Relaxed structures from a DFT study of interstitial Mg in GeSe2 (I-42d)

They can include metastable forms and reference structures, such as a clean host or a free molecule. Learned potentials proposed many of the starting structures, and made any amorphous part.

A periodic cell (16 Ge, 1 Mg and 32 Se atoms, charge -1, net moment 1 μB), relaxed in HSE06:
49
Lattice="-11.5864 0 0 0 -11.5864 0 -5.7932 -5.7932 9.6418" pbc="T T T"
Ge -11.41 -11.578 0.044
Ge -5.9 -0.034 0.053
Se -7.086 -7.297 0.983
Se -10.181 -4.319 1.063
Se -4.366 -10.226 1.178
Se -1.327 -7.324 1.246
Se -4.419 -4.271 1.244
Se -1.366 -1.387 1.161
Se -7.254 -1.49 1.336
Se -10.076 -10.151 1.392
Ge -5.624 -8.573 2.278
Ge -11.704 -3.032 2.285
Ge -11.52 -8.607 2.785
Ge -5.856 -3.023 2.856
Mg -8.615 -11.658 3.141
Se -4.032 -12.911 3.409
Se -9.715 -6.826 3.394
Se -7.667 -4.946 3.367
Se -13.274 -10.262 3.453
Se -4.237 -7.194 3.57
Se -13.106 -4.397 3.573
Se -10.361 -13.436 3.846
Se -6.961 -9.78 3.847
Ge -8.685 -3.359 4.734
Ge -14.417 -14.382 4.755
Ge -2.923 -8.779 4.769
Ge -8.638 -8.335 4.828
Se -7.243 -13.179 5.271
Se -10.022 -10.095 5.555
Se -13.023 -7.299 5.902
Se -4.274 -4.301 5.925
Se -13.005 -13.084 6.145
Se -4.328 -10.092 6.139
Se -10.093 -4.345 6.343
Se -7.222 -7.258 6.36
Ge -8.524 -11.552 6.987
Ge -14.437 -5.801 7.091
Ge -14.473 -11.603 7.248
Ge -8.657 -5.788 7.503
Se -10.135 -12.906 8.2
Se -15.867 -7.211 8.334
Se -13.024 -15.978 8.367
Se -16.002 -13.02 8.368
Se -13.064 -10.153 8.462
Se -7.266 -10.085 8.511
Se -7.164 -15.911 8.63
Se -10.12 -7.259 8.646
Ge -5.861 -11.607 9.605
Ge -11.45 -11.505 9.554

A periodic cell (16 Ge, 1 Mg and 32 Se atoms, charge -2), relaxed in HSE06 with forces of up to 0.18 eV/Å left:
49
Lattice="-11.5864 0 0 0 -11.5864 0 -5.7932 -5.7932 9.6418" pbc="T T T"
Ge -11.433 -11.635 0.134
Ge -11.24 -5.66 0.347
Ge -5.817 -11.597 0.47
Se -9.327 -3.916 0.826
Mg -2.765 -2.99 0.849
Se -7.698 -2.051 0.835
Se -4.186 -9.798 1.008
Se -1.334 -7.359 1.053
Se -7.302 -7.309 1.067
Se -10.038 -10.1 1.256
Se -4.757 -4.658 1.297
Se -12.416 -1.533 1.667
Ge -5.689 -8.58 2.286
Ge -11.555 -8.675 2.399
Ge -6.24 -3.058 2.351
Ge -10.843 -3.371 2.73
Se -2.13 -4.347 3.129
Se -4.673 -13.104 3.26
Se -7.149 -10.068 3.456
Se -10.084 -7.225 3.592
Se -4.37 -7.15 3.623
Se -12.966 -10.066 3.685
Se -9.721 -13.029 3.835
Se -7.197 -4.441 3.977
Ge -3.252 -2.982 4.558
Ge -8.567 -8.656 4.728
Ge -2.908 -8.612 4.754
Ge -8.527 -14.468 5.163
Se -13.287 -13.092 5.575
Se -4.348 -10.105 5.883
Se -9.958 -10.102 5.962
Se -7.167 -7.282 6.026
Se -13.099 -7.137 5.963
Se -4.447 -4.279 6.157
Se -10.006 -4.387 6.313
Se -7.079 -13.085 6.435
Ge -14.544 -11.678 6.979
Ge -14.429 -5.632 7.237
Ge -8.577 -11.476 7.311
Ge -8.603 -5.954 7.405
Se -12.884 -10.279 7.885
Se -12.826 -16.01 8.418
Se -10.057 -12.988 8.353
Se -15.9 -12.935 8.393
Se -15.869 -7.142 8.354
Se -7.188 -16.085 8.617
Se -7.148 -10.114 8.628
Se -10.039 -7.276 8.726
Ge -11.769 -11.709 9.353

A periodic cell (16 Ge, 1 Mg and 32 Se atoms, charge -1, net moment 1 μB), relaxed in DD-RSH-CAM:
49
Lattice="-11.5864 0 0 0 -11.5864 0 -5.7932 -5.7932 9.6418" pbc="T T T"
Ge -11.412 -11.579 0.046
Ge -5.897 -0.035 0.056
Se -7.086 -7.298 0.983
Se -10.182 -4.319 1.065
Se -4.371 -10.227 1.184
Se -1.325 -7.323 1.242
Se -4.425 -4.272 1.245
Se -1.364 -1.386 1.162
Se -7.251 -1.486 1.339
Se -10.081 -10.154 1.395
Ge -5.628 -8.574 2.278
Ge -11.702 -3.028 2.281
Ge -11.521 -8.605 2.78
Ge -5.858 -3.022 2.855
Mg -8.617 -11.658 3.14
Se -4.032 -12.92 3.414
Se -9.717 -6.835 3.399
Se -7.662 -4.939 3.366
Se -13.272 -10.254 3.454
Se -4.237 -7.206 3.57
Se -13.102 -4.389 3.569
Se -10.356 -13.439 3.84
Se -6.967 -9.78 3.841
Ge -8.684 -3.359 4.732
Ge -14.416 -14.384 4.757
Ge -2.92 -8.779 4.773
Ge -8.637 -8.337 4.827
Se -7.248 -13.179 5.269
Se -10.018 -10.096 5.555
Se -13.022 -7.299 5.904
Se -4.273 -4.3 5.924
Se -13.011 -13.083 6.145
Se -4.325 -10.092 6.135
Se -10.087 -4.344 6.339
Se -7.231 -7.259 6.361
Ge -8.521 -11.547 6.988
Ge -14.438 -5.801 7.086
Ge -14.474 -11.601 7.245
Ge -8.657 -5.787 7.503
Se -10.13 -12.895 8.201
Se -15.866 -7.2 8.334
Se -13.024 -15.99 8.368
Se -16.002 -13.014 8.367
Se -13.064 -10.161 8.461
Se -7.269 -10.092 8.52
Se -7.162 -15.918 8.629
Se -10.12 -7.253 8.645
Ge -5.858 -11.607 9.608
Ge -11.452 -11.507 9.557

A periodic cell (16 Ge, 1 Mg and 32 Se atoms, charge -2), relaxed in DD-RSH-CAM with forces of up to 0.11 eV/Å left:
49
Lattice="-11.5864 0 0 0 -11.5864 0 -5.7932 -5.7932 9.6418" pbc="T T T"
Ge -11.424 -11.645 0.14
Ge -11.234 -5.66 0.333
Ge -5.815 -11.59 0.471
Se -9.329 -3.916 0.806
Se -7.686 -2.046 0.835
Mg -2.759 -2.994 0.852
Se -4.181 -9.793 1.016
Se -1.322 -7.35 1.063
Se -7.308 -7.298 1.064
Se -10.044 -10.1 1.262
Se -4.753 -4.648 1.295
Se -12.408 -1.548 1.667
Ge -5.69 -8.566 2.277
Ge -11.549 -8.67 2.409
Ge -6.237 -3.054 2.351
Ge -10.842 -3.414 2.711
Se -2.141 -4.338 3.136
Se -4.696 -13.091 3.278
Se -7.144 -10.052 3.453
Se -10.08 -7.216 3.599
Se -4.367 -7.144 3.614
Se -12.968 -10.064 3.682
Se -9.748 -13.068 3.841
Se -7.2 -4.448 3.965
Ge -3.271 -2.972 4.556
Ge -8.569 -8.656 4.73
Ge -2.906 -8.604 4.749
Ge -8.529 -14.488 5.165
Se -13.305 -13.082 5.565
Se -4.351 -10.088 5.884
Se -9.952 -10.119 5.954
Se -7.172 -7.291 6.038
Se -13.103 -7.125 5.957
Se -4.451 -4.268 6.164
Se -10.003 -4.402 6.318
Se -7.079 -13.1 6.426
Ge -14.544 -11.66 6.976
Ge -14.435 -5.628 7.235
Ge -8.576 -11.493 7.303
Ge -8.594 -5.952 7.418
Se -12.869 -10.275 7.881
Se -12.83 -16.013 8.419
Se -10.06 -12.987 8.357
Se -15.893 -12.931 8.383
Se -15.863 -7.144 8.351
Se -7.181 -16.09 8.634
Se -7.159 -10.126 8.627
Se -10.028 -7.273 8.739
Ge -11.763 -11.703 9.356

A periodic cell (16 Ge and 32 Se atoms), relaxed in HSE06 with forces of up to 0.16 eV/Å left:
48
Lattice="-11.5864 0 0 0 -11.5864 0 -5.7932 -5.7932 9.6418" pbc="T T T"
Ge -5.808 -5.796 0.008
Se -10.168 -10.143 1.2
Se -4.38 -10.143 1.216
Se -7.227 -7.255 1.206
Se -1.422 -7.241 1.194
Se -4.378 -4.351 1.206
Se -10.159 -4.347 1.189
Se -7.224 -1.465 1.194
Se -1.435 -1.45 1.183
Ge -11.586 -8.686 2.403
Ge -5.796 -8.687 2.419
Ge -11.587 -2.891 2.385
Ge -5.797 -2.898 2.412
Se -10.141 -13.065 3.607
Se -4.343 -13.06 3.609
Se -13.031 -10.112 3.607
Se -7.24 -10.106 3.633
Se -10.135 -7.262 3.605
Se -4.345 -7.261 3.616
Se -13.019 -4.322 3.602
Se -7.239 -4.311 3.63
Ge -8.7 -14.482 4.825
Ge -8.706 -8.69 4.827
Ge -2.896 -8.689 4.814
Ge -2.888 -2.901 4.804
Se -13.052 -13.014 5.993
Se -7.284 -13.031 6.032
Se -10.131 -10.139 6.031
Se -4.324 -10.128 6.022
Se -13.06 -7.244 6.024
Se -7.282 -7.244 6.031
Se -10.129 -4.35 6.017
Se -4.308 -4.341 6.017
Ge -14.489 -11.588 7.212
Ge -8.705 -11.581 7.238
Ge -14.474 -5.788 7.228
Ge -8.696 -5.783 7.232
Se -13.028 -15.946 8.427
Se -7.232 -15.949 8.427
Se -15.935 -13.006 8.416
Se -10.144 -13.007 8.447
Se -13.05 -10.172 8.441
Se -7.242 -10.158 8.427
Se -15.922 -7.211 8.43
Se -10.132 -7.213 8.439
Ge -5.794 -11.584 9.628
Ge -11.585 -5.79 9.636
Ge -5.793 -5.796 9.633

A periodic cell (16 Ge, 1 Mg and 32 Se atoms, charge -2), relaxed in r2SCAN+rVV10 with forces of up to 0.10 eV/Å left:
49
Lattice="-11.5864 0 0 0 -11.5864 0 -5.7932 -5.7932 9.6418" pbc="T T T"
Ge -11.426 -11.645 0.126
Ge -5.816 -11.582 0.445
Ge -11.252 -5.681 0.371
Se -9.34 -3.913 0.837
Mg -2.754 -3.001 0.82
Se -7.666 -1.977 0.832
Se -4.157 -9.8 1.025
Se -1.383 -7.388 1.05
Se -7.322 -7.295 1.089
Se -10.029 -10.102 1.251
Se -4.745 -4.649 1.303
Se -12.426 -1.532 1.674
Ge -5.689 -8.578 2.294
Ge -11.568 -8.683 2.399
Ge -6.213 -3.012 2.359
Ge -10.857 -3.403 2.73
Se -2.104 -4.358 3.141
Se -4.656 -13.048 3.292
Se -7.157 -10.09 3.45
Se -10.091 -7.209 3.582
Se -4.361 -7.137 3.628
Se -12.96 -10.1 3.7
Se -9.771 -13.046 3.872
Se -7.196 -4.448 3.942
Ge -3.243 -2.971 4.558
Ge -8.573 -8.66 4.72
Ge -2.895 -8.612 4.76
Ge -8.527 -14.484 5.164
Se -13.262 -13.104 5.597
Se -4.363 -10.094 5.895
Se -9.979 -10.099 5.964
Se -7.142 -7.294 6.011
Se -13.073 -7.115 5.951
Se -4.47 -4.265 6.15
Se -10.019 -4.417 6.301
Se -7.057 -13.098 6.428
Ge -14.542 -11.669 6.986
Ge -14.442 -5.626 7.223
Ge -8.576 -11.486 7.301
Ge -8.597 -5.971 7.398
Se -12.874 -10.248 7.872
Se -15.877 -7.166 8.326
Se -12.857 -15.983 8.428
Se -15.875 -12.951 8.412
Se -10.068 -12.996 8.355
Se -7.191 -16.084 8.613
Se -7.13 -10.112 8.612
Se -10.056 -7.303 8.711
Ge -11.781 -11.699 9.357

A periodic cell (16 Ge and 32 Se atoms), relaxed in DD-RSH-CAM:
48
Lattice="-11.5864 0 0 0 -11.5864 0 -5.7932 -5.7932 9.6418" pbc="T T T"
Ge -5.797 -11.572 0.001
Se -10.169 -10.133 1.203
Se -4.378 -10.134 1.22
Se -7.219 -7.233 1.202
Se -1.42 -7.233 1.187
Se -10.167 -4.34 1.192
Se -4.389 -4.344 1.208
Se -7.22 -1.441 1.195
Se -1.416 -1.443 1.184
Ge -11.589 -8.677 2.399
Ge -5.8 -8.677 2.414
Ge -11.587 -2.887 2.397
Ge -5.798 -2.879 2.406
Se -10.136 -13.051 3.592
Se -4.335 -13.051 3.599
Se -13.033 -10.094 3.612
Se -7.238 -10.102 3.623
Se -10.136 -7.26 3.6
Se -4.339 -7.256 3.605
Se -13.032 -4.307 3.604
Se -7.242 -4.306 3.613
Ge -8.697 -14.47 4.808
Ge -2.894 -14.474 4.809
Ge -8.696 -8.678 4.815
Ge -2.896 -8.675 4.817
Se -13.062 -13.006 6.004
Se -7.284 -13.026 6.022
Se -10.12 -10.127 6.016
Se -4.315 -10.127 6.017
Se -13.056 -7.237 6.025
Se -7.275 -7.234 6.022
Se -10.112 -4.336 6.015
Se -4.311 -4.337 6.016
Ge -14.483 -11.576 7.225
Ge -8.7 -11.574 7.224
Ge -14.475 -5.781 7.223
Ge -8.693 -5.779 7.221
Se -13.03 -15.945 8.428
Se -7.238 -15.944 8.415
Se -15.931 -13.003 8.422
Se -10.138 -12.994 8.438
Se -13.04 -10.154 8.433
Se -7.241 -10.156 8.421
Se -15.923 -7.197 8.431
Se -10.131 -7.192 8.443
Ge -5.795 -17.363 9.627
Ge -11.595 -11.578 9.636
Ge -5.793 -11.578 9.624

A periodic cell (16 Ge, 1 Mg and 32 Se atoms, charge -1, atomic moments summing to 0.7 μB), relaxed in r2SCAN+rVV10:
49
Lattice="-11.5864 0 0 0 -11.5864 0 -5.7932 -5.7932 9.6418" pbc="T T T"
Ge -0.474 -11.584 0.033
Ge -5.812 -5.787 0.039
Ge -11.574 -5.836 0.06
Se -10.532 -9.913 0.953
Se -6.874 -1.7 1.004
Se -1.556 -7.227 1.21
Se -4.25 -4.415 1.222
Se -7.236 -7.094 1.337
Se -3.831 -10.584 1.385
Se -10.155 -4.629 1.434
Se -2.115 -0.99 1.381
Mg -8.773 -11.659 1.704
Ge -11.738 -2.797 2.028
Ge -5.659 -8.81 2.111
Ge -11.723 -8.566 2.519
Ge -5.657 -3.075 2.546
Se -10.158 -13.014 3.523
Se -7.27 -10.218 3.47
Se -10.078 -7.282 3.623
Se -4.414 -7.324 3.606
Se -7.311 -4.373 3.608
Se -12.989 -4.279 3.595
Se -12.984 -10.097 3.774
Se -4.428 -13.164 3.866
Ge -8.676 -14.389 4.759
Ge -8.717 -8.85 4.767
Ge -14.502 -8.62 4.87
Ge -14.426 -3.026 4.93
Se -7.234 -7.328 5.84
Se -10.163 -4.334 5.804
Se -12.978 -7.267 6.019
Se -13.046 -13.049 6.082
Se -7.236 -13.015 6.064
Se -10.145 -10.199 6.098
Se -4.328 -10.105 6.08
Se -4.248 -4.392 6.234
Ge -8.702 -5.821 6.952
Ge -14.492 -11.592 7.266
Ge -8.684 -11.615 7.318
Ge -14.445 -5.95 7.497
Se -7.248 -15.947 8.08
Se -10.164 -7.279 8.084
Se -15.969 -13.049 8.398
Se -13.018 -10.144 8.425
Se -10.17 -13.063 8.482
Se -7.22 -10.154 8.49
Se -12.954 -16.009 8.905
Se -16.108 -7.278 9.148
Ge -11.213 -5.84 9.626

A periodic cell (16 Ge, 1 Mg and 32 Se atoms, charge -1, atomic moments summing to 0.7 μB), relaxed in r2SCAN+rVV10:
49
Lattice="-11.5864 0 0 0 -11.5864 0 -5.7932 -5.7932 9.6418" pbc="T T T"
Ge -5.875 -11.629 0.37
Ge -11.464 -5.75 0.439
Mg -2.827 -2.97 0.72
Se -4.201 -9.881 1.044
Se -1.583 -7.564 1
Se -9.56 -3.949 0.96
Se -7.651 -1.849 0.982
Se -10.073 -10.072 1.162
Se -7.299 -7.343 1.167
Se -4.698 -4.626 1.436
Se -1.058 -1.222 1.44
Ge -11.13 -2.906 2.341
Ge -11.683 -8.756 2.351
Ge -5.705 -8.668 2.367
Ge -6.147 -2.933 2.426
Se -12.889 -4.368 2.885
Se -4.389 -13.119 3.166
Se -7.182 -10.182 3.49
Se -10.178 -7.288 3.511
Se -12.989 -10.182 3.737
Se -4.392 -7.248 3.737
Se -10.13 -13.061 3.929
Se -7.23 -4.376 3.941
Ge -2.929 -3.056 4.581
Ge -8.679 -8.738 4.668
Ge -14.463 -8.7 4.843
Ge -8.695 -14.518 5.091
Se -13.137 -13.048 5.8
Se -7.262 -7.308 5.916
Se -10.097 -10.137 5.963
Se -13.034 -7.162 5.955
Se -4.336 -10.117 6.053
Se -4.408 -4.317 6.096
Se -7.206 -13.053 6.229
Se -10.173 -4.425 6.218
Ge -14.561 -11.735 7.143
Ge -14.461 -5.718 7.192
Ge -8.654 -11.483 7.281
Ge -8.703 -5.978 7.273
Se -12.982 -10.278 8.205
Se -15.958 -7.213 8.284
Se -7.306 -16.007 8.386
Se -10.057 -13.029 8.401
Se -12.969 -16.022 8.482
Se -15.995 -12.988 8.48
Se -7.183 -10.119 8.556
Se -10.146 -7.317 8.614
Ge -17.241 -17.265 9.512
Ge -11.711 -11.754 9.503
